## NbPt3 (P2_1/m)
revPBE+D3 results
a-axis lattice constant: 4.849 Å
lattice parameter b: 5.515 Å
c-axis lattice parameter: 9.243 Å
interaxial angle β: 100.69 °
experimental value: b = 5.537 Å (on the paper's own axes)